Computed values

In the lab, Ta4CaO11 (P6322) shows a static permittivity of 52.3 (along c, LCR meter). When calciotantite (Ta4CaO11) is calculated with revPBE+D3, the static dielectric constant is 44.
In the lab, CdTe (F-43m) shows a static permittivity of 10.2 (zincblende, 300 K). When sphalerite-type cadmium telluride is calculated with DFT-r2SCAN, the static dielectric constant is 11.
Measurements on ZnGeP2 (I-42d) find a static permittivity of 11.48 (chalcopyrite). When chalcopyrite zinc germanium phosphide is calculated with DFT-r2SCAN, the static dielectric constant is 12.
As measured, BaTe4O9 (monoclinic) has a static permittivity of 17.5 (ceramic, microwave). We ran r²SCAN+rVV10 on monoclinic BaTe4O9 (C2/c) and found that its static dielectric constant is 18.